Calculated properties

- Cr7Ag6O14 (#148): PBE+U lattice constant a 7.988 Å, lattice constant c 17.61 Å
- Ba3SrTe4 (Pm-3m), -2% uniaxial strain along [110]: LDA volume 39.0 Å³ per atom
- Zn3PBi (Pmm2), +0.8% biaxial strain in the (001) plane: MACE-MPA-0 (machine-learned potential) volume 22.8 Å³ per atom
- InGaSeTe (#69): RPBE energy of formation -0.39 eV per atom
- BiScO3 (bismuth scandate) (#99): MACE-MPA-0 (machine-learned potential) volume 15.3 Å³ per atom [observed: BiScO3 (C2): volume = 13.73 Å³/atom (diffraction)]
- IrRh2Sn (I4/mmm), +1.2% uniaxial strain along [001]: PBE density of states within about 0.2 eV of the Fermi level 1.259 states/eV per atom, mean Fermi velocity 2.068 10⁵ m/s, energy relative to the unstrained cell 1.396 meV/atom, uniaxial stress, positive in tension 2.477 GPa
- Mg2Cd4S3Se3 (#156), pressure: 6 GPa: PBEsol mean electron mass 0.15 electron masses
- NaCl-type mercuric telluride: WC density of states within about 0.2 eV of the Fermi level 0.608 states/eV per atom, mean Fermi velocity 8.057 10⁵ m/s
- Li2PdSb (F-43m): PBEsol volume 15.6 Å³ per atom
- HfZrO4 (P-4m2): PET-OMAD-S (machine-learned potential) (remark: without LO-TO splitting) top optical phonon 638 cm⁻¹
- KAs4O6Br (P6/mmm), on the lattice of KAs4O6Cl: PBE mean distance to the nearest neighbour 2.098 Å, mean distance from the Br site to its 24 nearest neighbours 3.774 Å
- GeSi3O8 (Cmmm), +1.6% biaxial strain in the (001) plane: rigid-ion Morse (force field) volume 8.8 Å³ per atom
- W3CrN4 (#156): PBE (remark: doubtful) largest spin moment on one atom 1.847 μB
- Sn3N4 (tin(IV) nitride) (#159), +2.4% [1-100] uniaxial strain, lateral dimensions fixed: PBEsol mean distance to the nearest neighbour 2.043 Å, shortest distance from Sn to its first shell of neighbours 2.037 Å, longest distance from Sn to its first shell of neighbours 2.078 Å
- Ni3Zn2Al (#123), +2.4% [110] uniaxial strain, lateral dimensions fixed: PBE density of states within about 0.2 eV of the Fermi level 0.512 states/eV per atom, energy relative to the unstrained cell 4.543 meV/atom, uniaxial stress, positive in tension 5.213 GPa
- ZrTaNb4N6 (#12), pressure: 7.5 GPa: PBEsol volume 10.5 Å³ per atom